Simulation summary

compound & space group & system & method & remark & result & observed \\
\hline
VSSe & - & isolated sheet & PBE & doubtful & density of states within about 0.2 eV of the Fermi level 0.440 states/eV per atom & - \\
lead zirconate titanate 50/50 & Pmm2 & started as Pm & MACE-MPA-0 (machine-learned potential) & - & volume 14.7 Å³/atom & - \\
In2GaSb2Bi & Cm & - & PBE & doubtful & shear modulus (Hill average) 19.24 GPa; Young's modulus (Hill average) 49.06 GPa; Poisson's ratio (Hill average) 0.275; longitudinal speed of sound in a polycrystal 3.247 km/s; transverse speed of sound in a polycrystal 1.809 km/s; elastic Debye temperature 182.7 K & - \\
InY$_{2}$AlN$_{4}$ & P$\bar{4}$m2 & - & r2SCAN & - & calculated band gap 0.54 eV & - \\
FeCoSi6P6 & P21 & - & PBE & - & lattice constant a 5.927 Å; lattice constant b 5.741 Å; lattice constant c 12.83 Å; β of the conventional cell 90.10 ° & - \\
Ti$_{2}$GaAl & Cmmm & - & PET-OMat-S (machine-learned potential) & - & lowest optical phonon at the zone centre (negative if imaginary) 126.2 cm⁻¹ & - \\
gamma-copper monobromide & F$\bar{4}$3m & - & rSCAN & - & bulk modulus 49 GPa & bulk modulus = 36.6 GPa (powder, high-pressure neutron diffraction) \\
Y2Sc2InN5 & I4mm & +2% biaxial strain in the (001) plane, other dimensions held & MACE-MPA-0 (machine-learned potential) & - & energy relative to the unstrained cell 12.59 meV/atom; mean in-plane stress, positive in tension 7.119 GPa & - \\
HfS2 & - & sheet & r2SCAN & - & electron affinity 5.03 eV & - \\
lutetium orthotantalate & P$\bar{4}$m2 & - & PBE & - & lowest optical phonon at the zone centre (negative if imaginary) -163.9 cm⁻¹; mean electronic relative permittivity 5.854; long-wavelength refractive index (mean over directions) 2.420; birefringence (extraordinary less ordinary index) -0.283 & LuTaO4 (M'-type fergusonite, P2/a, P2/c): electronic permittivity = 4.18 (ceramic, 300 K, infrared reflectivity fit) \\
LuTaSe$_{4}$ & P$\bar{4}$m2 & - & SevenNet-0 (machine-learned potential) & - & bulk modulus 77 GPa & - \\
MoCo$_{2}$Al & Fm$\bar{3}$m & +3% uniaxial strain along [001], other dimensions held & PBE & - & density of states within about 0.2 eV of the Fermi level 0.855 states/eV per atom; mean Fermi velocity 2.451 10⁵ m/s; spin polarisation near the Fermi level 34.66 %; largest spin moment on one atom 1.161 μB & - \\
NbW2MoSe8 & Pmm2 & +1.5% uniaxial strain along [001] & PBE+D3(BJ) & doubtful & density of states within about 0.4 eV of the Fermi level 0.264 states/eV per atom & - \\
Ba$_{2}$Ag$_{2}$CSe & P$\bar{6}$m2 & - & LAK & doubtful & density of states within about 0.2 eV of the Fermi level 0.046 states/eV per atom & - \\
WMo3Te8 & Pmm2 & - & HSE06@PBE & - & calculated band gap 1.15 eV & - \\
8H-ZnS & P63mc & +1.6% biaxial strain in the (0001) plane, other dimensions held & PBE & - & electron effective mass 0.16 m_e & unstrained ZnS (F-43m): electron mass = 0.2 m_e (infrared cyclotron resonance in pulsed fields) \\